monoclinic GaMnTe2I (P2/m) was studied in DFT (PBE), where its maximum local spin moment equals 4.446 μB.
Within DFT (PBEsol), ilmenite-type manganese metastannate ((0001) in-plane biaxial strain of -2.25%) is found to have a maximum local spin moment of 4.300 μB.
Within HSEsol, cubic In2CuO4 (Fd-3m) is found to have a maximum local spin moment of 0.604 μB.
monoclinic ordered Na0.5Li0.5MnO2 (P2) (under uniaxial strain of -3% in the [001] direction) was studied in HSEsol, where its maximum local spin moment equals 3.706 μB.
rhombohedral bismuth ferrite (R3c) (at 7.5 GPa) was studied in DFT (PBE), where its maximum local spin moment equals 3.627 μB. Experimentally, BiFeO3 (R3c) at ambient pressure has an ordered moment of 3.8 μB (for Fe, approximate).
tetragonal AlRuLa2O6 (P4/mmm) was studied in DFT (PBE) (remark: doubtful), where its maximum local spin moment equals 0.000 μB.
tetragonal FeNaKF4 (I4mm) (under uniaxial strain of +2% in the [001] direction) was studied in r2SCAN meta-GGA, where its maximum local spin moment equals 3.361 μB.
orthorhombic CrK2F4 (Fmmm) was studied in DFT (PBEsol) (remark: not the ground state), where its maximum local spin moment equals 3.563 μB.
triclinic Mn2Cd3O5 (P-1) was studied in r2SCAN meta-GGA, where its maximum local spin moment equals 4.510 μB.
orthorhombic MnY3B7 (Cmcm) was studied in DFT (PBE), where its maximum local spin moment equals 0.290 μB.
Within PBE0, orthorhombic lutetium chromite (at 6 GPa) (remark: not the ground state) is found to have a maximum local spin moment of 2.394 μB. As measured, LuCrO3 (orthorhombic perovskite (GdFeO3 type), Pnma) at ambient pressure has an ordered moment of 2.76 μB (for Cr, 1.5 K, neutron powder diffraction).
CdCu3SnSiO8 (R3m) (-3% biaxial strain in the (0001) plane) was studied in HSE06 hybrid DFT, where its maximum local spin moment equals 0.744 μB.